Calculated properties

Cu3In in No. 194, (0001) slab, film thickness 6.4 Å
functional: PBEsol+D3(BJ)
computed VBM–CBM gap: 0.0 eV

N3Nb2Ta3V in No. 8
functional: MS2
computed VBM–CBM gap: 0.0 eV

CdVO3 in Pnma, (100) surface, 14.3 Å film
functional: PBEsol+DMFT
computed VBM–CBM gap: 0.8 eV

CoLaOP in No. 129, (1 0 0) slab, film thickness 5.8 Å
functional: vdW-DF-C09
computed VBM–CBM gap: 0.0 eV
observed: bulk CoLaOP (P4/nmm): band gap 0 eV (metallic, no gap)

Ag3AuSe2 in No. 155
functional: HSE06
remark: doubtful
computed VBM–CBM gap: 0.6 eV
observed: Ag3AuSe2 (I4132): band gap 0.9 eV (powder, diffuse reflectance)

Mo4VW8 in No. 166, (10-11) slab, film thickness 3.8 Å
functional: HSE06
computed VBM–CBM gap: 0.0 eV

Ag5AuZn6 in No. 65
functional: vdW-DF2
computed VBM–CBM gap: 0.0 eV

AsSn in No. 194, (10-10) slab, film thickness 13.7 Å
functional: HSE06
computed VBM–CBM gap: 0.0 eV

HfO4V, thin (001)-oriented layer, film thickness ca. 10 Å, Miller indices {110} in the underlying tetragonal lattice, S substitution at the outermost O positions
functional: HSE06
computed VBM–CBM gap: 0.0 eV

Cd2S3SeZn2 in No. 160, (11-20) slab, film thickness 6.0 Å
functional: HISS
computed VBM–CBM gap: 3.3 eV

MgPb2Se4Sn in No. 65
functional: evGW0@r²SCAN
computed VBM–CBM gap: 0.8 eV

Ag2AlGaSSe3 in No. 1
functional: HSEsol
computed VBM–CBM gap: 2.0 eV

Sr2AuIn3 in Cm, (010) surface, 7.3 Å film
functional: HSE06
computed VBM–CBM gap: 0.0 eV

Ca3N2 in No. 12, (0 0 1) slab, film thickness 15.1 Å
functional: HSE06
remark: doubtful: so small a gap may close between the k-points
computed VBM–CBM gap: 0.1 eV
observed: bulk Ca3N2 (α, anti-bixbyite, Ia-3): band gap 1.55 eV

TaMn2Fe2Cd in C2
functional: vdW-DF-cx
computed VBM–CBM gap: 0.0 eV

Sc5As4Se in I4/m
functional: r²SCAN+SOC
computed VBM–CBM gap: 0.0 eV

Ag2GaInSeTe3 in No. 1
functional: HSE06
computed VBM–CBM gap: 1.1 eV

BaIn6Pt4 in No. 121, (0 0 1) slab, film thickness 10.0 Å
functional: HISS
computed VBM–CBM gap: 0.0 eV

Ga2NP in No. 1
functional: GW (G0W0 from r²SCAN)
computed VBM–CBM gap: 1.3 eV

NP3Sc4 in No. 221
functional: PBEsol
computed VBM–CBM gap: 0.0 eV

Cd3Se4TeZn2 in No. 8
functional: WC
computed VBM–CBM gap: 0.5 eV

HfSeTa in No. 129
functional: HSE06+D3(BJ)
computed VBM–CBM gap: 0.0 eV

AuRhZr in No. 107
functional: r²SCAN+SOC
computed VBM–CBM gap: 0.0 eV

Ga2In3Te5 in No. 139, (1 1 0) slab, film thickness 9.1 Å
functional: HSE12
computed VBM–CBM gap: 0.0 eV

AsCrPd in No. 62, (0 0 1) slab, film thickness 3.8 Å
functional: HSE06
computed VBM–CBM gap: 0.0 eV

FePt2Ta in No. 139
functional: HSE06
computed VBM–CBM gap: 0.0 eV

Rh2Ni in Pmmn, (001) surface, 15.5 Å film
functional: HSE06
computed VBM–CBM gap: 0.0 eV

CoNi2PtSi5 in No. 156, (11-20) slab, film thickness 3.7 Å
functional: r²SCAN+rVV10
computed VBM–CBM gap: 0.0 eV

CoCu3Sn6 in P21/c, (001) surface, 4.6 Å film
functional: HSE06
computed VBM–CBM gap: 0.0 eV

BrHHfSe in No. 160, 2D sheet, 2L
functional: rVV10
computed VBM–CBM gap: 1.0 eV

As2SiSr in No. 122, (1 1 0) slab, film thickness 10.1 Å
functional: HSE06
computed VBM–CBM gap: 1.8 eV

Co3Ni2 in No. 166, (11-20) slab, film thickness 4.9 Å
functional: PBEsol+DMFT
computed VBM–CBM gap: 0.0 eV